Simulation summary

Compound  Space group  Case  Method  Static dielectric constant ε_0  expt.
Li3SbSeS3  Cm, No. 8  -  GGA-PBEsol  7.5  -
MgCa3O4  Cmmm, No. 65  -1.6% [001] uniaxial strain  GGA-PBEsol  18.1  MgCa3O4 (alloy, Fm-3m): static permittivity = 10 (film, 15 nm, capacitance-voltage)